Computed values

With r²SCAN, we obtain for CaZnSi (P63/mmc, #194) a volume per atom of 21.0 A^3/atom. Calculations on KSrP3O9 (P-1) with r2SCAN+rVV10 yield a volume per atom of 14.0 A^3/atom. With r²SCAN, we obtain for Nb2Ru3Pt3 (Pmmm, #47) a volume per atom of 14.9 A^3/atom. Calculations on ThCr2Si2-type KNi2Se2 with r²SCAN yield a volume per atom of 20.2 A^3/atom. In the lab, it shows a volume of 20.49 Å³/atom (300 K, diffraction). With r2SCAN+rVV10, we obtain for GeAs2-type SiP2 a volume per atom of 20.7 A^3/atom. In the lab, SiP2 (Pa-3) shows a volume of 15.28 Å³/atom (diffraction). Calculations on Cd2Sn2As3P (C2, #5) with r2SCAN+rVV10 yield a volume per atom of 27.2 A^3/atom. Calculations on Sn(SCN)F (Pnma, #62) with r2SCAN+rVV10 yield a volume per atom of 19.4 A^3/atom. Calculations on Cd2Sn2Sb3N (C2, #5) with r²SCAN yield a volume per atom of 28.8 A^3/atom. With r²SCAN, we obtain for Ba2CaSi4P6 (P21/m) (no spin) a volume per atom of 23.2 A^3/atom. With r2SCAN+rVV10, we obtain for In2SnBi2 (C2/m) (no spin) a volume per atom of 29.6 A^3/atom. Calculations on RbAl(SO4)2 (P-3, #147) with r²SCAN yield a volume per atom of 13.6 A^3/atom. With r²SCAN, we obtain for TaAu4 (I4/m, #87) a volume per atom of 17.3 A^3/atom. Calculations on Fe3GaAl2 (Pmmm, #47) with r²SCAN yield a volume per atom of 12.6 A^3/atom. With r²SCAN, we obtain for LaNi (Cmcm) (no spin) a volume per atom of 22.7 A^3/atom. Calculations on Co5Al4Ge (P4/mmm, #123) with r²SCAN yield a volume per atom of 11.5 A^3/atom. Calculations on Hf3FeCo8 (R3m, #160) with r²SCAN yield a volume per atom of 13.1 A^3/atom.